{"formula": "Co", "sg": "Fm-3m", "case": "no spin", "xc": "DFT (LDA)", "N(EF) [states/eV per atom]": 1.932, "Fermi-surface average of vF [10⁵ m/s]": 3.514, "relative energy (reference: run with ferromagnetic initial moments) [meV per Co atom]": 102.3}
{"formula": "cadmium gold phosphide (CdAuP3)", "sg": "C2/m, #12", "case": "-3% biaxial strain in the (010) plane", "xc": "WC", "N(EF) [states/eV per atom]": 0.230, "average in-plane stress (tensile positive) [GPa]": -3.559}
{"formula": "tetragonal As2BaNi2", "case": "at 4 GPa", "xc": "DFT-PBEsol", "N(EF) [states/eV per atom]": 0.737}
{"formula": "NbS4Se2W2", "sg": "Cm, #8", "xc": "PBE+D3(BJ)", "N(EF) [states/eV per atom]": 0.366}
{"formula": "Rh (elemental rhodium)", "measured": "shear modulus 149 GPa, Young's modulus 378.93 GPa (polycrystal, 298 K), C11 413 GPa (fcc, 300 K), C12 193.5 GPa (single crystal, 300 K)", "xc": "DFT-r2SCAN", "N(EF) [states/eV per atom]": 1.219, "Fermi-surface average of vF [10⁵ m/s]": 6.504, "Voigt–Reuss–Hill shear modulus [GPa]": 163.4, "VRH Young's modulus [GPa]": 410.8, "C11 [GPa]": 447.0, "C12 [GPa]": 199.1}
{"formula": "CHfN2Zr2", "sg": "P3m1, #156", "xc": "revTPSS", "N(EF) [states/eV per atom]": 0.310}
{"formula": "PdPbBi", "sg": "I4mm", "case": "+1% biaxial strain in the (001) plane", "xc": "LDA (VWN)", "N(EF) [states/eV per atom]": 0.431, "Fermi-surface average of vF [10⁵ m/s]": 8.512}
{"formula": "AlBP2", "sg": "Cm, #8", "xc": "DFT-PBEsol", "N(EF) [states/eV per atom]": 0.177}
{"formula": "CoIr3Si4", "sg": "Pm", "case": "on the lattice of CoNi3Si4", "xc": "DFT-PBE", "N(EF) [states/eV per atom]": 0.453}
{"formula": "CoSb6Se2", "sg": "P-62m", "xc": "AM05", "N(EF) [states/eV per atom]": 0.690}
{"formula": "tantalum chromium carbide (TaCrC2)", "sg": "R-3m, #166", "case": "on the lattice of TaWC2", "xc": "DFT-PBE", "N(EF) [states/eV per atom]": 0.461, "Fermi-surface average of vF [10⁵ m/s]": 4.670, "spin polarization near EF [%]": 25.56, "highest spin magnetic moment among all atomic sites [Bohr magnetons]": 2.115}
{"formula": "ReSeTe", "sg": "R3m, #160", "xc": "PBE+D3(BJ)", "N(EF) [states/eV per atom]": 0.815, "Fermi-surface average of vF [10⁵ m/s]": 3.389}
{"formula": "rock-salt VC", "sg": "Fm-3m", "xc": "DFT (LDA)", "N(EF) [states/eV per atom]": 0.538, "Fermi-surface average of vF [10⁵ m/s]": 4.846}
{"formula": "WC (tungsten monocarbide)", "sg": "P63mc, #186", "xc": "DFT-PBE", "N(EF) [states/eV per atom]": 0.377}
{"formula": "praseodymium cadmium titanium oxide (Pr2CdTiO6)", "sg": "Fm-3m, #225", "case": "on the lattice of Pr2CoTiO6", "xc": "DFT-PBEsol", "remark": "doubtful", "N(EF) [states/eV per atom]": 2.216, "spin polarization near EF [%]": 97.15}
{"formula": "CdGeTe2", "sg": "I4/mcm, #140", "xc": "DFT (LDA)", "N(EF) [states/eV per atom]": 0.415}